In3GaN4 (P3m1) | SCAN (remark: doubtful: the gap is so narrow that the bands may be crossed or inverted) | computed energy band gap: 0.10 eV
ZrTiSi2 (Pmn21), +3% [100] uniaxial strain | LDA | computed energy band gap: 0.00 eV
Zn2HfSnO6 (R3), +1.6% biaxial strain in the (10-10) plane | PBE | computed energy band gap: 2.41 eV
gamma-P3N5 | LDA | computed energy band gap: 2.52 eV; vs experiment: P3N5 (amorphous): optical gap 5.1 eV (film, approximate value)
1T-TiTe2 (P-3m1), at 2 GPa | LDA | computed energy band gap: 0.00 eV; vs experiment: TiTe2 (P-3m1) at ambient pressure: band gap 0 eV (metallic, no gap)
YGa3O6 (R3), biaxially strained by -2% in the (0001) plane | HSE06@PBE | computed energy band gap: 4.44 eV
Na3Y3Se5S (Cm), at 4 GPa | r2SCAN | computed energy band gap: 2.16 eV
BaCaTi2O6 (P4/mmm) | PBEsol | computed energy band gap: 1.78 eV
TaVO5 (Pmc21), on the lattice of TaNbO5 | PBEsol | computed energy band gap: 1.28 eV
BaSi (Cmcm), at the lattice parameters of BaGe | LDA | computed energy band gap: 0.00 eV
PbGePAs (R3m), P = 4 GPa | PBE+D3(BJ) | computed energy band gap: 0.00 eV
GeSiO4 (P21), P = 8 GPa | HSE06@PBE | computed energy band gap: 6.46 eV
h-BN (P63/mmc), -3% [1-100] uniaxial strain | HSE06@PBE | computed energy band gap: 4.88 eV; vs experiment: unstrained BN (hexagonal, P63/mmc): band gap 6.4 eV (approximate)
1T-HfS2 (P-3m1), biaxially strained by +0.8% in the (0001) plane | HSE06@PBE | computed energy band gap: 1.81 eV; vs experiment: unstrained HfS2 (P-3m1): band gap 2.0 eV (indirect)
Sn2S3Se (P-6m2) | PBE+D3(BJ) | computed energy band gap: 0.00 eV
vacancy-ordered double perovskite Cs2PtBr6 (Fm-3m) | PBE0 | computed energy band gap: 3.10 eV; vs experiment: optical gap 1.88 eV (powder)